DFT results

In the lab, NbAs2 (C2/m) shows a band gap of 0 eV (a metal, no gap). NbAs₂ [C2/m] was studied in HSE06, where its calculated band gap equals 0.00 eV.